{"formula": "Bi2 K1 O6 Ru1", "sg": "R3, no. 146", "case": "-1.2% equibiaxial strain in (0001)", "xc": "LDA", "density of electronic states g(E) within roughly 0.2 eV on either side of the Fermi level [states/eV per atom]": 0.548, "spin polarization ratio near the Fermi energy [%]": -19.44, "max. atomic spin moment ms [Bohr magnetons]": 0.363}
{"formula": "hexagonal zinc selenide", "case": "ε_[11-20] = -3%, uniaxial", "xc": "PET-MAD-S 1.6 (machine-learned potential)", "atomic volume [Å³/atom]": 22, "experiment": "unstrained ZnSe (P63mc): volume 22.39 Å³/atom (diffraction)"}
{"formula": "YOI", "sg": "R-3m", "case": "+1.2% biaxial strain in the (0001) plane", "xc": "r2SCAN+D3(BJ)", "atomic volume [Å³/atom]": 24}
{"formula": "Y2Ga2Ge2N", "sg": "I4/mmm", "case": "at 5 GPa", "xc": "PBEsol", "atomic volume [Å³/atom]": 17}
{"formula": "Y3Co3Ge", "sg": "Cmcm", "xc": "PBEsol", "atomic volume [Å³/atom]": 18}
{"formula": "tellurite (tellurium dioxide)", "case": "-4.5% equibiaxial strain in (001)", "xc": "mBJ", "calculated direct gap Eg,dir [eV]": 3.124, "experiment": "unstrained TeO2 (Pbca): optical gap 3.7 eV (optical absorption)"}
{"formula": "In3 Pd2", "sg": "P-3m1, no. 164", "case": "+2.4% equibiaxial strain in (0001)", "xc": "TASK", "density of electronic states g(E) within roughly 0.2 eV on either side of the Fermi level [states/eV per atom]": 0.271}
{"formula": "Ca1 Fe1 O6 Sb2", "sg": "R3, no. 146", "xc": "LAK", "remark": "doubtful: it includes the strain energy of another functional's geometry", "ΔHf [eV per atom]": -1.9}
{"formula": "Cl6 Mg1 Mn1", "sg": "P312, no. 149", "xc": "evGW@r2SCAN", "calculated Eg [eV]": 3.5}
{"formula": "CdHgZn2S4", "sg": "I-42m", "case": "-2% uniaxial strain along [001]", "xc": "EV93", "calculated Eg [eV]": 1.7}
{"formula": "As1 Co1 Ru1", "sg": "F-43m, no. 216", "xc": "PET-OMat-S (machine-learned potential)", "ΔHf [eV per atom]": 0.0}
{"formula": "Cr2Co3Sn2", "sg": "R3m", "xc": "v2-sregTM", "density of electronic states g(E) within roughly 0.2 eV on either side of the Fermi level [states/eV per atom]": 0.896, "spin polarization ratio near the Fermi energy [%]": 85.31, "max. atomic spin moment ms [Bohr magnetons]": 2.517}